Simulation summary

| Crystal | Symmetry | Case | Functional | Remark | Magnetic moment [μB/atom] | lab value |
|---|---|---|---|---|---|---|
| trigonal Fe4GaIn | P-3m1, no. 164 | 2 + 2 superlattice | DFT-LDA | - | 1.41 | - |
| tetragonal Fe3Hf2IrTi2 | P4mm, no. 99 | 2 + 2 superlattice | r2SCAN meta-GGA | doubtful | 0.15 | - |
| Co2NiCuAl2In2 | Pmm2 | 1 + 1 superlattice | HSE06 hybrid DFT | - | 0.34 | - |
| hexagonal Co5Cu | P-6m2, no. 187 | - | mBEEF | - | 1.45 | - |
| cubic Fe6GeSi | Pm-3, no. 200 | 1 + 1 superlattice | r2SCAN meta-GGA | - | 1.96 | - |
| chromium thiochloride (CrSCl) | - | two-dimensional crystal, two layers, parallel, Cl over Cl | TM | - | 1.00 | - |
| tetragonal Co8PtRh | P4/m, no. 83 | 1 + 1 superlattice | r2SCAN meta-GGA | - | 1.61 | - |
| tetragonal SbTeU | P4/nmm, no. 129 | - | WC | - | 0.84 | saturation moment per atom = 0.6433 μB (2 K, vibrating-sample magnetometry) |
| tetragonal CoFe2Pt3 | P4/mmm, no. 123 | - | r2SCAN+rVV10 | - | 1.59 | - |
| tetragonal Al2GdIn | P4/mmm, no. 123 | - | PBEsol+SOC | - | 1.72 | - |
| tetragonal Fe3NiPd2Pt2 | I4mm, no. 107 | 1 + 1 superlattice | DFT (PBEsol) | - | 1.37 | - |
| tetragonal Co2CuFe2Ga2Ni | P-4m2, no. 115 | - | DFT-LDA | - | 0.96 | - |
| tetragonal GaScTi | P4/nmm, no. 129 | - | DFT (PBEsol) | - | 0.09 | - |
| Fe2B | I4/mcm | - | v2-sregTM | - | 1.29 | saturation moment per atom = 1.27 μB (extrapolated to 0 K) |
| orthorhombic dimanganese nitride (Mn2N) | Pnnm, no. 58 | - | optB86b-vdW | - | 1.17 | - |
| orthorhombic FeRuV2 | Pmma, no. 51 | 2 + 2 superlattice | r2SCAN meta-GGA | - | 0.34 | - |
| orthorhombic Co2Ni3Pt | Amm2, no. 38 | - | DFT-LDA | - | 0.96 | - |
| cubic NbO6RuSr2 | Fm-3m, no. 225 | - | SCAN | - | 0.00 | - |
| Mn5Fe | Cmmm | - | r2SCAN meta-GGA | doubtful: the run may have ended in a false, metastable or unconverged electronic or spin state | 1.30 | - |
| Cu2CrSbTe4 | R-3m | 1 + 1 superlattice | SCAN | - | 0.37 | - |
| trigonal HfS4V | P-3m1, no. 164 | - | HSE06+D3(BJ) | - | 0.17 | - |
| tetragonal Ag2AlFeS4 | I-4, no. 82 | - | MVS | - | 0.62 | - |
| monoclinic AuIr3Ni | P2/c, no. 13 | 2 + 2 superlattice | r2SCAN meta-GGA | doubtful | 0.24 | - |
| Mn2SSe2 | - | two-dimensional crystal, two layers, turned 180°, Se over S | r2SCAN+rVV10 | - | 1.60 | - |